Simulation summary

* GaYBi2 in #156: LDA (remark: doubtful) DOS near E_F (about ±0.2 eV) 0.078 states/eV per atom
* AgCu2Sn in #160, at 2 GPa: r2SCAN cell volume per atom 15.5 A^3/atom
* GeSi4C4Sn in #44, -1.5% (001) biaxial strain: PBEsol cell volume per atom 12.8 A^3/atom
* nickel oxide in #131: r2SCAN cell volume per atom 9.6 A^3/atom; vs measured: NiO (Fm-3m): volume 9.08 Å³/atom (diffraction)
* CsSnF3 in Pm-3m: PBEsol compression modulus 48 GPa
* 3R-tungsten disulfide in #160, -1.5% (0001) biaxial strain: PBEsol+D3(BJ) cell volume per atom 16.1 A^3/atom; vs measured: unstrained WS2 (R3m): volume 17.74 Å³/atom (diffraction)
* Pt2Ni3Cu5 in #12, uniaxial strain ∥ [100]: +1.5%: PBE longest center-to-vertex distance in the Ni coordination polyhedron 2.639 Å, mean ε_trans -0.457 %
* GeSi3 in #42, uniaxial strain ∥ [001]: -1%: PBEsol strain energy per atom 0.572 meV per atom, uniaxial tensile stress (negative in compression) -0.824 GPa
* 6H-zinc sulfide in #186, -1.6% (0001) biaxial strain: PBEsol lattice strain perpendicular to the (0001) planes 1.052 %
* Zr3CN in #148, uniaxial strain ∥ [0001]: +1.6%: PBEsol DOS near E_F (about ±0.2 eV) 0.714 states/eV per atom, strain energy per atom 3.249 meV per atom, uniaxial tensile stress (negative in compression) 4.537 GPa
* NbSi3C4 in #156: PET-MAD-S 1.6 (machine-learned potential) compression modulus 207 GPa
* Rb2Fe4Zn2O7 in #136: r2SCAN max. atomic spin moment m_s 3.530 μB
* VSi3 in #223, in the VGe3 lattice: r2SCAN DOS near E_F (about ±0.2 eV) 0.441 states/eV per atom, spin polarization near E_F -47.08 %, max. atomic spin moment m_s 1.590 μB
* IrSn2 in Fm-3m: PBE DOS near E_F (about ±0.2 eV) 0.460 states/eV per atom, mean Fermi velocity ⟨v_F⟩ 7.287 10⁵ m/s
* cubic lutetium dihydride, under biaxial strain of -3% in the (001) plane, other dimensions fixed: PET-OMat-S (machine-learned potential) strain energy per atom 12.78 meV per atom, mean biaxial stress (tension positive) -7.055 GPa
* Cd3HgS4 in #156, uniaxial strain ∥ [11-20]: +2%: Stillinger-Weber (force field) cell volume per atom 25.2 A^3/atom
* water in #102: PBEsol+D3 (remark: doubtful: it includes the strain energy of another functional's geometry) energy relative to the I41/amd phase 1.51 meV per atom
* AlBN2 in #38, at 0.5 GPa: rVV10 a 6.476 Å, lattice parameter b 2.787 Å, unit-cell edge length c 15.01 Å, ρ_calc 2.421 g/cm3, nearest-neighbor distance averaged over all atoms 1.563 Å, shortest N nearest-neighbour distance 1.387 Å
* TaVSi4 in #21: LDA DOS near E_F (about ±0.4 eV) 0.381 states/eV per atom, energy difference ΔE with respect to the P2 ordered configuration -2.209 meV per atom
* AgAl in #59, +1.2% (010) biaxial strain: PBEsol (remark: doubtful: it includes the strain energy of another functional's geometry) strain energy per atom 5.715 meV per atom
* ThCr2Si2-type BaCo2As2 in #139: PBEsol magnetization M 0.13 Bohr magnetons per atom
* K4OI2 in I4/mmm, +2% biaxial strain in the (100) plane: PBE theoretical band gap 1.18 eV
* ScBiMn2O6 in #146, uniaxial strain ∥ [0001]: +3.6%: PBEsol magnetization M 0.80 Bohr magnetons per atom
* Co3NiSi4 in #146, uniaxial strain ∥ [1-100]: +1.5%: GFN1-xTB (tight binding) strain energy per atom 1.291 meV per atom, uniaxial tensile stress (negative in compression) 2.236 GPa